Computed values

| crystal | symmetry | case | theory | remark | result | experimental value |
|---|---|---|---|---|---|---|
| Zr2Ti3N5 | R-3m, No. 166 | O_N defect (next to 6 Ti), with 20% oxygen | PBEsol+U | - | density of states within about 0.4 eV of the Fermi energy 0.447 states/eV per atom | - |
| rock salt yttrium monoselenide | - | - | PBE | - | density of states within about 0.4 eV of the Fermi energy 0.502 states/eV per atom | - |
| CaLa3 | Pm-3m, No. 221 | - | PBE | - | density of states within about 0.4 eV of the Fermi energy 1.679 states/eV per atom; direction-averaged ωp 4.129 eV; directionally averaged resistivity–mean free path product 11.72 10⁻¹⁶ Ω m²; alloy formation energy referenced to the Fm-3m phases of calcium and lanthanum 57.65 meV/atom | - |
| Ni4GeSi3 | R3 | Fe substituting for Ni (next to 1 Ge, 6 Ni and 6 Si), 6.25% Fe | r²SCAN | - | density of states within about 0.4 eV of the Fermi energy 0.350 states/eV per atom | - |
| NbWSe4 | P-6m2 | Sb substituting for W, 1 in 4 | rVV10 | - | density of states within about 0.4 eV of the Fermi energy 0.540 states/eV per atom | - |
| Zr3Cu2Pd2Si2 | Amm2, No. 38 | - | WC | - | density of states within about 0.4 eV of the Fermi energy 0.472 states/eV per atom | - |
| Nb6AlGa | Pm-3 | - | PW91 | - | density of states within about 0.4 eV of the Fermi energy 1.262 states/eV per atom | - |
| Li2Si | R-3m, No. 166 | - | r²SCAN | - | density of states within about 0.4 eV of the Fermi energy 0.175 states/eV per atom | - |
| Si5C4Ge | Cm | neutral Si vacancy (next to 3 C), 30-atom cell | AM05 | - | density of states within about 0.4 eV of the Fermi energy 0.089 states/eV per atom | - |
| Se | Pm-3m | S substituting for Se, 1 in 64 | PBEsol | - | density of states within about 0.4 eV of the Fermi energy 0.495 states/eV per atom | - |
| CsCl-type TiRu | - | W_Ti defect, with 25% tungsten | LAK | doubtful | density of states within about 0.4 eV of the Fermi energy 0.725 states/eV per atom | - |
| Y3Ag2AuMg3 | Amm2, No. 38 | - | PBEsol | - | density of states within about 0.4 eV of the Fermi energy 0.857 states/eV per atom | - |
| Y2CO | R-3m, No. 166 | Cl_O defect, 1 in every 7 substituted | PBEsol | doubtful: the average over energy may be far from the value at the Fermi level itself, and can even change the other way | density of states within about 0.4 eV of the Fermi energy 0.113 states/eV per atom | - |
| Ti6CN5 | P2/m, No. 10 | P_N defect (site 3 of 3), with 20% phosphorus | PBEsol | - | density of states within about 0.4 eV of the Fermi energy 0.417 states/eV per atom | - |
| Li2CrO3 | Cc, No. 9 | - | PBE | - | density of states within about 0.4 eV of the Fermi energy 0.372 states/eV per atom; spin polarization near the Fermi level 99.91 %; largest on-site spin moment 1.681 μ_B | - |
| Rh3AgCu4 | P3m1, No. 156 | - | LDA | - | density of states within about 0.4 eV of the Fermi energy 0.867 states/eV per atom | - |
| Ti4ZnSnN2 | P-6m2, No. 187 | V_N^{0} defect, 32 atoms/cell | LDA | - | density of states within about 0.4 eV of the Fermi energy 0.622 states/eV per atom | - |
| W3MoSi8 | P2/m, No. 10 | Nb_W defect (site 1 of 2), 1 in every 6 substituted | PBEsol | - | density of states within about 0.4 eV of the Fermi energy 0.184 states/eV per atom | - |
| Hf3TiN4 | P-1, No. 2 | (010) biaxial strain ε = +1.5% (a {110} plane of the underlying cubic structure) | PBE | - | density of states within about 0.4 eV of the Fermi energy 0.383 states/eV per atom | - |
| In3PSb2 | P3m1, No. 156 | - | r2SCAN+rVV10+SOC | doubtful | density of states within about 0.4 eV of the Fermi energy 0.044 states/eV per atom | - |
| DyLaRu6B3C | P-6m2 | - | r2SCAN+D3(BJ)-ATM | - | density of states within about 0.4 eV of the Fermi energy 0.795 states/eV per atom; spin polarization near the Fermi level -28.56 %; largest on-site spin moment 4.791 μ_B | - |
| YB2C2 | C2/m, No. 12 | V_Y^{0} defect, 30 atoms/cell | r²SCAN | - | density of states within about 0.4 eV of the Fermi energy 0.096 states/eV per atom | - |
| palladium(II) selenide | P6_3/mmc, No. 194 | (11-20)-oriented surface, 3.8 Å thick layer | BLYP | - | density of states within about 0.4 eV of the Fermi energy 0.970 states/eV per atom | - |
| Ti2NbN3 | Immm, No. 71 | - | LDA | - | density of states within about 0.4 eV of the Fermi energy 0.444 states/eV per atom | - |
| Ca2CuAl7 | P4mm, No. 99 | V_Ca^{0} defect (next to 16 Al), 40 atoms/cell | vdW-DF-cx | - | density of states within about 0.4 eV of the Fermi energy 0.306 states/eV per atom | - |
| Cu2Al3 | P-3m1, No. 164 | - | AM05 | - | density of states within about 0.4 eV of the Fermi energy 0.286 states/eV per atom | - |
| TiPt3 | Cmmm | Zr substituting for Ti, under -0.5% of biaxial strain in the (110) plane, 25% Zr | LDA | - | density of states within about 0.4 eV of the Fermi energy 0.458 states/eV per atom | - |
| PtPd2NiSi2 | P-4m2, No. 115 | Au_Pt defect, 1 in every 4 substituted | PBE | - | density of states within about 0.4 eV of the Fermi energy 0.455 states/eV per atom | - |
| Co | Fm-3m | - | AM05 | - | density of states within about 0.4 eV of the Fermi energy 1.220 states/eV per atom; spin polarization near the Fermi level -60.18 %; largest on-site spin moment 1.671 μ_B | Co (cubic close-packed (fcc), nanocrystalline, Fm-3m): ordered moment = 1.8 μB (film, 21.6 nm, for Co, 300 K, SQUID magnetometry) |
| HfZr2CN2 | P3m1 | - | PBEsol | - | density of states within about 0.4 eV of the Fermi energy 0.297 states/eV per atom | - |
| LuFeVO4 | R3m | neutral Fe vacancy, 28-atom cell | PBE | - | density of states within about 0.4 eV of the Fermi energy 0.632 states/eV per atom; spin polarization near the Fermi level 2.65 %; total spin magnetic moment of the cell 18.64 μ_B; largest on-site spin moment 3.648 μ_B | - |
| LaIrP | I4_1md, No. 109 | - | PBE | - | density of states within about 0.4 eV of the Fermi energy 0.609 states/eV per atom | - |